Computed values

NbCoSn [F-43m]
functional: DFT-PBEsol
incompressibility: 173 GPa

tetragonal TiCu₂Sn [P4/mmm], cell parameters taken from TiCu₂Ge
functional: DFT-PBEsol
electron-phonon resistivity at 300 K: 17.3 μΩ-cm

cubic BAs [F-43m]
functional: GFN1-xTB (tight binding)
calculated electronic band gap: 1.25 eV
observed: band gap 1.82 eV (zincblende)

alpha′-Ag3In [Pm-3m]
functional: DFT-PBEsol
minimum optical phonon frequency ω_min at the Γ point (imaginary modes negative): 97.31 cm-1
total EPC strength λ: 0.305
electron mean free path at 300 K: 18.47 nm

PdAuSn4 [P4/mmm]
functional: DFT-HSE06
near-Fermi-level density of states (DOS, window half-width ≈ 0.2 eV): 0.378 states/eV per atom

cubic tetrafluorogermane [I-43m], at p = 4 GPa
functional: r2SCAN+D3(BJ)
remark: without LO-TO splitting
ω_max(Γ): 764 cm-1

ZrGeO4 [I41/amd], -1% biaxial strain in the (001) plane
functional: optPBE-vdW
volume per atom: 12.0 Å³/atom
observed: unstrained ZrGeO4 (I41/a): volume 10.41 Å³/atom (diffraction)

Pb2Zn3Se3Te2 [R3m]
functional: DFT-HSE06
remark: without LO-TO splitting
ω_max(Γ): 200 cm-1

YRu2Cu2C [P4/mmm]
functional: DFT-HSE06
calculated electronic band gap: 0.00 eV

tetragonal MnFeZnAl₃ [I4/mmm]
functional: DFT-HSE06
remark: doubtful: it relaxed to a cell whose proportions differ from the given one's by over 8%
volume per atom: 14.6 Å³/atom

TiVW2 [Cmmm]
functional: DFT-PBEsol
Poisson's ratio (Voigt–Reuss–Hill average): 0.356
polycrystalline longitudinal sound velocity: 5.058 km s⁻¹
transverse wave speed cT in a polycrystalline solid: 2.388 km s⁻¹
Debye temperature ΘD from the average sound velocity: 324.6 K

trigonal LiTlS [P3m1]
functional: DFT-PBEsol
formation energy: -0.74 eV atom⁻¹

tetragonal HfZrAg₂ [P4mm]
functional: r2SCAN+SOC
near-Fermi-level density of states (DOS, window half-width ≈ 0.2 eV): 0.528 states/eV per atom
average electron speed at the Fermi level: 4.670 10⁵ m/s

TaTi4Al5 [P4/mmm]
functional: DFT-PBEsol
remark: without LO-TO splitting
ω_max(Γ): 318 cm-1

rhombohedral NaLiTiTeO₆ [R3]
functional: DFT-r2SCAN
formation energy: -2.15 eV atom⁻¹

tetragonal MnAlSi [P4/nmm]
functional: PBEsol+DMFT
calculated electronic band gap: 0.00 eV

Ga2Se3 [Cc], on the lattice of Ga2S3
functional: GLLB-SC
calculated lowest direct bandgap: 2.144 eV
observed: unstrained Ga2Se3 (β, Cc): band gap 1.98 eV (300 K, electrical)

CsLaMo2O8 [P-3m1]
functional: DFT-PBEsol
ε(0): 8.4

monoclinic Mg₃ZnS₂SeTe [Pm]
functional: vdW-DF3-opt1
harmonic mean of the directional hole effective masses: 0.384 m₀
Zn₄S₂SeTe–Mg₄S₂SeTe mixing energy (Pm endmembers as reference): -18.69 meV per atom

Ba2Cu2In [Immm]
functional: PET-MAD-S 1.6 (machine-learned potential)
Hill shear modulus: 13.79 GPa
VRH-averaged elastic modulus E: 36.45 GPa
Poisson's ratio (Voigt–Reuss–Hill average): 0.322
polycrystalline longitudinal sound velocity: 2.931 km s⁻¹
transverse wave speed cT in a polycrystalline solid: 1.502 km s⁻¹
Debye temperature ΘD from the average sound velocity: 164.8 K

monoclinic Mg₃Hf₅Zr [Cm]
functional: DFT-PBEsol
formation energy: 0.05 eV atom⁻¹

YCu5Sb [P4/mmm]
functional: DFT-PBEsol
remark: without LO-TO splitting
ω_max(Γ): 214 cm-1

trigonal Ni₂Pt [P-3m1]
functional: DFT-PBEsol
near-Fermi-level density of states (DOS, window half-width ≈ 0.4 eV): 1.453 states/eV per atom
spin polarization P close to the Fermi level: -60.47 %
largest local magnetic moment (spin contribution): 0.755 μ_B

paramontroseite vanadium(IV) oxide [Pnma], sheared by +3.6% between the [001] and [100] axes
functional: DFT-PBEsol
minimum optical phonon frequency ω_min at the Γ point (imaginary modes negative): 61.09 cm-1

rocksalt baria [Fm-3m]
functional: PET-OMAD-S (machine-learned potential)
Hill shear modulus: 38.11 GPa
VRH-averaged elastic modulus E: 97.32 GPa
elastic stiffness coefficient c11: 132.6 GPa
elastic stiffness coefficient c12: 42.67 GPa
elastic stiffness coefficient c44: 34.13 GPa
Poisson's ratio (Voigt–Reuss–Hill average): 0.277
observed: shear modulus 35.37 GPa (rock salt, 298 K, adiabatic, Hill average of single-crystal constants, ultrasonic pulse), C11 125.7 GPa (single crystal, 293 K, ultrasonic), C12 49 GPa, C44 33.7 GPa (experimental value quoted from Madelung's handbook), Poisson's ratio 0.297 (isotropic average of measured elastic constants)

triclinic ScSbS₂ [P1], cell parameters taken from ScBiS₂
functional: r2SCANh
calculated electronic band gap: 1.52 eV

SrInF6 [Fm-3m], on the lattice of CaInF6
functional: DFT-HSE06
calculated electronic band gap: 0.00 eV

tetragonal copper aluminium ditelluride [I-42d], -1.5% (100) biaxial strain
functional: r2SCAN+D3(BJ)-ATM
strain energy Es: 3.001 meV per atom
average in-plane stress (σxx + σyy)/2 (tensile > 0): -1.201 GPa

AlBN2 [R3m], at 3 GPa
functional: SCAN0
calculated electronic band gap: 5.57 eV

WZ aluminium arsenide
functional: PET-OMat-S+D3(BJ) (machine-learned potential)
volume per atom: 22.8 Å³/atom
observed: AlAs (F-43m): volume 22.67 Å³/atom (diffraction)

monoclinic Na₂In₂OSe₃ [C2], cell parameters taken from Na₂Ga₂OSe₃
functional: DFT-PBEsol
minimum optical phonon frequency ω_min at the Γ point (imaginary modes negative): 54.23 cm-1

cubic CuNiCo₄ [F-43m]
functional: MACE-MPA-0 (machine-learned potential)
remark: without LO-TO splitting
ω_max(Γ): 401 cm-1